optB88-vdW predicts that Ni₅Pd₂ (space group Immm) has a theoretical band gap of 0.0 eV.
vdW-DF-cx gives PtSe₄Ti (space group P2/m) (in the unit cell of TiPtS₄) (remark: doubtful) a density of states within about 0.2 eV of the Fermi level of 0.260 states/eV per atom.
PET-OMAD-S (machine-learned potential) predicts that RuCu (space group R-3m) (remark: without LO-TO splitting) has a top optical phonon of 258 cm-1.
Experiment gives AuMg (Pm-3m) a volume of 17.31 Å³/atom (diffraction). EAM (force field) gives B2 AuMg a volume of 19 Å³/atom.
PBEsol predicts that Si₉Sn₇ (space group R3m) (biaxial ε_∥ = -3%, (0001) plane) has a volume of 25 Å³/atom.
HSE06@PBE gives BeS (space group P63/mmc) a theoretical smallest direct gap of 4.523 eV.
PET-OMAD-S (machine-learned potential) gives Al₂GaInP₄ (space group R3m) (biaxial ε_∥ = -3%, (0001) plane) a volume of 21 Å³/atom.
PBEsol gives TaNbN2 (space group P4/mmm) a mean Fermi velocity of 8.398 10⁵ m/s.